DFT results

Formula & Space group & measured & Theory & Remark & Result \\
\hline
triclinic C28H28Br2N4O10Zn & P-1, triclinic & - & HSE & - & computed Eg (direct) 3.50 eV; computed Eg^SOC 3.44 eV \\
monoclinic CrF4Sr & C2/c, monoclinic & - & r2SCAN+U & - & computed Eg (direct) 3.07 eV \\
orthorhombic CuLiS3Th & Cmcm, orthorhombic & - & HSE & - & computed Eg (direct) 2.76 eV; computed Eg^SOC 2.59 eV; computed minimum direct band gap with spin-orbit coupling 2.76 eV \\
orthorhombic CrLa4OSe6 & Pmn21, orthorhombic & - & r²SCAN & - & computed Eg (direct) 0.51 eV \\
triclinic C10H8N2S & P-1, triclinic & - & HSE & - & computed Eg (direct) 4.19 eV; computed Eg^SOC 4.01 eV \\
Na2CoPt2O6 & C2/m & - & r2SCAN+U & - & computed Eg (direct) 2.11 eV; computed Eg^SOC 2.07 eV \\
rhombohedral Ba2GdO6Sb & R-3, rhombohedral & Ba2GdO6Sb (Fm-3m): band gap 4.46 eV (UV-Vis reflectance) & r²SCAN & - & computed Eg (direct) 4.68 eV; computed Eg^SOC 4.60 eV \\
monoclinic C16H16BrF3O2 & P21, monoclinic & - & r2SCAN+rVV10 & - & computed Eg (direct) 3.31 eV \\
Na2NHSO3 & Pccn & - & HSE & - & computed Eg (direct) 5.57 eV; computed Eg^SOC 5.57 eV \\
tetragonal KLu(C2O4)2·4H2O & I41/a, tetragonal & - & HSE & - & computed Eg (direct) 5.31 eV; computed Eg^SOC 5.28 eV \\
6H-Ba3NdO9Ru2 & - & - & HSE & 4f levels left out & computed Eg (direct) 1.60 eV \\
triclinic BeCr2O6Pa & P1, triclinic & - & HSE & - & computed Eg (direct) 2.88 eV; computed Eg^SOC 2.68 eV \\
Cs4K2SbAs & P-6m2 & - & HSE & - & computed Eg (direct) 0.90 eV; computed Eg^SOC 0.69 eV; computed minimum direct band gap with spin-orbit coupling 0.76 eV \\
tetragonal F13RbSb4 & I4/m, tetragonal & - & HSE & - & computed Eg (direct) 6.20 eV; computed Eg^SOC 6.05 eV; computed minimum direct band gap with spin-orbit coupling 6.16 eV \\
rhombohedral CaCl8Cs3Tl3 & R-3m, rhombohedral & - & HSE & - & computed Eg (direct) 4.89 eV; computed Eg^SOC 4.53 eV; computed minimum direct band gap with spin-orbit coupling 4.71 eV \\
monoclinic AuO5Se2 & C2/c, monoclinic & - & r2SCAN+rVV10 & - & computed Eg (direct) 0.63 eV; computed Eg^SOC 0.60 eV \\
Cr(BF4)2 & C2/c & - & HSE & - & computed Eg (direct) 4.30 eV \\
C4H9CdCl3N2O & P21/c & - & HSE & - & computed Eg (direct) 5.56 eV; computed Eg^SOC 5.43 eV \\
RbInS2 & I4/mcm & - & r2SCAN+rVV10 & - & computed Eg (direct) 2.70 eV \\
HgZnTe2 & Pmc21 & - & HSE & - & computed Eg (direct) 1.00 eV; computed Eg^SOC 0.73 eV; computed minimum direct band gap with spin-orbit coupling 0.73 eV \\
Ac3O4Br & Cmcm & - & r²SCAN & - & computed Eg (direct) 3.45 eV; computed Eg^SOC 3.33 eV \\
monoclinic Br5LiPa & C2/c, monoclinic & - & HSE & - & computed Eg (direct) 3.27 eV \\
RbLiTcCl6 & P-31c & - & HSE & - & computed Eg (direct) 3.31 eV \\
Ca2YMoO6 & P21/c & - & HSE & - & computed Eg (direct) 1.56 eV \\
marcasite-type P2Ru & Pnnm, orthorhombic & optical gap 1.0 eV (ceramic, 298 K, approximate, sintered, diffuse reflectance) & GW (G₀W₀@r2SCAN) & - & computed Eg (direct) 1.38 eV; Z factor at the valence band edge 0.78; QP renormalization factor Z_CBM 0.76; computed Eg^SOC 0.96 eV; computed minimum direct band gap with spin-orbit coupling 1.37 eV \\
trigonal AgB2F8Li & P-3m1, trigonal & - & HSE & - & computed Eg (direct) 6.28 eV; computed Eg^SOC 6.14 eV; computed minimum direct band gap with spin-orbit coupling 6.14 eV \\
triclinic Cs2F7Hg2 & P-1, triclinic & - & HSE & - & computed Eg (direct) 0.79 eV; computed Eg^SOC 0.71 eV \\
C10H13O11Pr & P-1 & - & HSE & 4f levels left out & computed Eg (direct) 4.32 eV \\
W2OF8 & P1 & - & HSE & - & computed Eg (direct) 1.78 eV \\
monoclinic Ba2CuP2 & C2/m, monoclinic & - & HSE & - & computed Eg (direct) 0.32 eV; computed Eg^SOC 0.32 eV; computed minimum direct band gap with spin-orbit coupling 0.32 eV \\
hexagonal C9H15F3O3 & P63, hexagonal & - & r2SCAN+rVV10 & - & computed Eg (direct) 5.44 eV \\
RaHfS3 & Pm-3m & - & HSE & - & computed Eg (direct) 1.87 eV; computed Eg^SOC 1.45 eV; computed minimum direct band gap with spin-orbit coupling 1.67 eV \\